Simulation summary

GW (G₀W₀@PBE) gives Al1 In1 N3 Y1 [P2₁, #4] a computed lowest direct bandgap of 3.227 eV. LDA gives Sc4GeAlC2 [P-6m2] a near-Fermi-level density of states (DOS, window half-width ≈ 0.2 eV) of 0.468 states/eV per atom. HSE03 gives pyrochlore Lu2Ti2O7 [Fd-3m] (at 2 GPa) a computed lowest direct bandgap of 3.994 eV. WC predicts that marcasite-type RuAs₂ [Pnnm, #58] (remark: without LO-TO splitting) has a maximum zone-center phonon frequency (no LO-TO splitting) of 301 1/cm. r2SCAN gives Sr3HfRuO7 [I4mm] (remark: doubtful: it includes the strain energy of another functional's geometry) an E_f of -2.92 eV atom⁻¹. SevenNet-0+D3(BJ) (machine-learned potential) gives Cu1 O6 Te1 Zr1 [P4₂nm, #102] a mean atomic volume of 11.9 A^3/atom. PBEsol gives Fe6PtPd [P4/mmm] a ρ of 10.68 g/cc, an average nearest-neighbor distance of 2.593 Å, an a of 3.676 Å, a c-axis length of 7.323 Å and an average Pd-site bond length (8 nearest neighbors) of 2.592 Å. r2SCAN predicts that Ga5 N6 Sc1 [R3, #146] has a computed band-gap energy of 2.59 eV. SCAN predicts that C1 O4 Si1 [P-3m1, #164] (remark: doubtful) has an orientationally averaged effective hole mass (harmonic average) of 1.280 m_e. PBE gives ordered Zr₀.₇₅Ti₀.₂₅O₂ [I-42m, #121] (biaxial ε∥ = +1.5%, (001) plane) (remark: doubtful) an orientationally averaged effective hole mass (harmonic average) of 1.708 m_e. PBE gives Mg1 O4 Se1 [Cmcm, #63] (biaxial ε∥ = +1.5%, (001) plane) an a of 5.582 Å, a lattice constant b of 8.467 Å, a c-axis length of 6.607 Å, a ρ of 3.558 g/cc, an average nearest-neighbor distance of 1.734 Å and a smallest first-neighbour distance of magnesium of 2.053 Å. When In2O3 (R-3c) is measured, the volume is 12.61 Å³/atom (diffraction). PBEsol predicts that rh-In₂O₃ has a mean atomic volume of 12.8 A^3/atom.